DFT results

| formula | space group | system | theory | remark | result | experimental value |
|---|---|---|---|---|---|---|
| FeCoPdNi | Pmmm | - | DFT-r2SCAN | - | density of electronic states g(E) within roughly 0.2 eV on either side of the Fermi level 0.451 states/eV per atom; DOS spin polarization near E_F -39.80 %; maximum spin magnetic moment on a single atom 3.122 μ_B | - |
| CaTlAlN2 | Cm | - | DFT-PBEsol | - | D_calc 6.904 g/cm3; average nearest-neighbor distance ⟨d_NN⟩ 2.178 Å; cell parameter a 5.681 Å; b 3.274 Å; cell parameter along the c axis 7.963 Å; interaxial angle β in the conventional cell 103.5 degrees | - |
| Pt4TiSi3 | Pm | - | MACE-MPA-0 (machine-learned potential) | without LO-TO splitting | maximum zone-center phonon frequency (no LO-TO splitting) 366 cm⁻¹ | - |
| HfSiO4 (hafnium(IV) silicate) | P-42_1m | at p = 10 GPa | DFT (LDA) | - | electron effective mass m* 1.31 m_e | - |
| PbAs2O6 | P-31m | at 7.5 GPa | PET-OMat-S (machine-learned potential) | - | volume per atom 12.5 Å3/atom | - |
| In3As2Sb | Cm | - | DFT-r2SCAN | - | average nearest-neighbor distance at the 4-coordinate In site 2.713 Å | - |
| BaZrGe2 | Pmn2_1 | +2% strain along [010], no Poisson relaxation | MACE-MPA-0 (machine-learned potential) | - | E_strain 2.482 meV/atom; uniaxial stress σ (positive in tension) 1.516 GPa | - |
| Si2CO6 | C222 | at p = 5 GPa | DFT-PBEsol | - | cell parameter a 4.826 Å; b 8.065 Å; cell parameter along the c axis 5.226 Å; D_calc 2.680 g/cm3; average nearest-neighbor distance ⟨d_NN⟩ 1.473 Å; shortest Si–X distance (X in the first shell) 1.603 Å | - |
| B1 rubidium hydride | - | (001)-plane biaxial strain: -3% | DFT (LDA) | - | volume per atom 23.2 Å3/atom | unstrained RbH (Fm-3m): volume 27.50 Å³/atom (diffraction) |
| TaS2 (tantalum disulphide) | - | two-dimensional crystal, strained -0.8% along both in-plane axes | DFT-PBEsol | - | density of electronic states g(E) within roughly 0.2 eV on either side of the Fermi level 0.722 states/eV per atom; E_strain 2.002 meV/atom; average in-plane stress σ_2D (+ tensile, − compressive) -1.365 N/m | - |
| Ga5AlP6 | Cm | ε_[010] = -2%, uniaxial | DFT-PBE | - | cell parameter a 12.93 Å; b 3.816 Å; cell parameter along the c axis 11.10 Å; D_calc 3.769 g/cm3; average nearest-neighbor distance ⟨d_NN⟩ 2.368 Å; shortest P–X distance (X in the first shell) 2.364 Å | - |
| Rb4ZrSe4 | P-43m | - | MACE-MPA-0 (machine-learned potential) | without LO-TO splitting | maximum zone-center phonon frequency (no LO-TO splitting) 253 cm⁻¹ | - |
| Ta3Zr2C5 | I4/mmm | - | PET-MAD-S 1.6 (machine-learned potential) | - | formation energy from the elements -0.86 eV per atom | - |
| ScInAlGaN4 | Imma | - | DFT-PBEsol | - | volume per atom 10.4 Å3/atom | - |
| TiSnS4 | - | sheet | DFT-HSE06 | doubtful: the step to a band edge, which was taken from another method's bands, may not hold here | ionization potential 6.86 eV | - |
| L12 Pd3Fe | Pm-3m | - | SevenNet-l3i5 (machine-learned potential) | - | volume per atom 14.8 Å3/atom | - |
| GeSe (germanium(II) selenide) | - | two-dimensional crystal, strained +1% along both in-plane axes | DFT-PBEsol | - | computed min. direct gap 0.963 eV | - |
| GeSe2 (germanium(IV) selenide) | P4_2/nmc | cell parameters taken from GeS2 | DFT-HSE06 | - | computed energy band gap 1.22 eV | unstrained GeSe2 (amorphous): optical gap 2.25 eV |
| TiHfCN | Cm | - | PET-OMAD-S (machine-learned potential) | - | volume per atom 10.8 Å3/atom | - |
| MgAl2CGe | P3m1 | ε_[0001] = -1.2%, uniaxial | DFT-PBE | - | volume per atom 15.6 Å3/atom | - |
| Mo6CaS8 | R-3 | - | DFT (LDA) | - | computed energy band gap 0.00 eV | band gap 0 eV (Chevrel phase, a metal, no gap) |
| L21 Co2ZrGa | - | - | DFT-PBEsol | doubtful | D_calc 8.668 g/cm3 | - |
| ScInAl2N4 | I-4 | - | DFT (LDA) | doubtful | harmonic average of the effective mass of holes over crystal directions 1.498 m_e | - |
| CdZnTe2 | R3m | +2.4% shear strain between [1-100] and [0001] | mBJ | - | computed energy band gap 1.91 eV | - |
| GeSi2O6 | C222 | (100)-plane biaxial strain: +2.4% | HSE06@PBE | - | computed min. direct gap 6.442 eV | - |
| Mo3TaS6Se2 | P3m1 | (0001)-plane biaxial strain: -1.5% | PBE+D3(BJ) | - | cell parameter a 3.172 Å; cell parameter along the c axis 24.48 Å; D_calc 6.377 g/cm3; average nearest-neighbor distance ⟨d_NN⟩ 2.428 Å; shortest Mo–X distance (X in the first shell) 2.392 Å; longest Mo–X distance (X = first-shell neighbor) 2.518 Å | - |
| Hf2SnS6 | - | sheet, on the lattice of Hf2TiS6 | DFT (LDA) | - | electron affinity 5.54 eV | - |
| HfGeW2O10 | Pmm2 | - | DFT-PBEsol | doubtful: the gap is so narrow that the bands may be crossed or inverted | computed energy band gap 0.02 eV | - |
| Al2PAs | P3m1 | at p = 2 GPa | PET-OMat-S (machine-learned potential) | - | volume per atom 21.6 Å3/atom | - |
| SiPd | I-4m2 | - | PET-MAD-S 1.6 (machine-learned potential) | - | volume per atom 15.5 Å3/atom | SiPd (Pnma): volume 14.51 Å³/atom (diffraction) |
| GeSi2 | Cm | +1.5% uniaxial strain along [001], other dimensions held | Tersoff (force field) | - | E_strain 2.320 meV/atom; uniaxial stress σ (positive in tension) 2.348 GPa | - |
| ZrNCl (zirconium chloronitride) | - | two-dimensional crystal, uniaxial strain of -1.5% in the sheet plane, transverse to the shortest primitive vector | DFT-PBEsol | - | E_strain 1.800 meV/atom; uniaxial stress (tension positive) -1.924 N/m | - |